Task: estimate the HSEsol result for rhombohedral CrCl3 (#148).
Answer: net magnetic moment μ 0.75 μB/atom
Experiment gives it a saturation moment per atom of 0.72 μB (in a saturating field, magnetometry).

Task: estimate the OFR2 result for Ba3Ni2O6 (I4/mmm).
Answer: net magnetic moment μ 0.18 μB/atom

Task: estimate the LDA (VWN) result for beta-MoGe2 (#139) (-0.8% uniaxial strain along [110]).
Answer: electronic density of states near the Fermi level (within about 0.2 eV) 0.255 states/eV per atom and ⟨vF⟩ 3.899 10⁵ m/s

Q: What does r2SCAN give for CaGeO3 wollastonite (P-1) (+2.4% biaxial strain in the (001) plane)?
A: The maximum first-shell bond length around germanium is 1.809 angstrom and the perpendicular strain ε⊥ along the (001) normal is -1.820 %.

Q: What does mBEEF give for TaPt (#221)?
A: The volume is 16.3 Å^3/atom.

Task: estimate the HSE06 result for MnFeRhGe (#216) (-2.4% biaxial strain in the (111) plane) (remark: doubtful: the cells may be in different spin or electronic states, so their differences needn't come from the stated change).
Answer: net magnetic moment μ 1.56 μB/atom

Q: What does SevenNet-l3i5 (machine-learned potential) give for MgHgS2 (#26)?
A: The formation energy is -0.76 eV per atom.

Task: estimate the r2SCAN result for Mg2In2O5 (#194).
Answer: bulk modulus 144 GPa

Task: estimate the MACE-MPA-0 (machine-learned potential) result for HfW2C2 (#166).
Answer: volume 12.4 Å^3/atom

Task: estimate the r2SCAN result for SiO2 (#4) (+4.5% shear strain between [100] and [010]).
Answer: orientationally averaged effective hole mass (harmonic average) 2.509 mₑ, strain energy per atom 2.577 meV per atom and tangential stress 1.231 GPa

Q: What does PET-OMat-S (machine-learned potential) give for CaNiSi2 (#63)?
A: The formation energy is -0.59 eV per atom.

Q: What does LDA give for B8 BaO (-1% biaxial strain in the (10-10) plane) (remark: doubtful)?
A: The orientationally averaged effective hole mass (harmonic average) is 0.729 mₑ.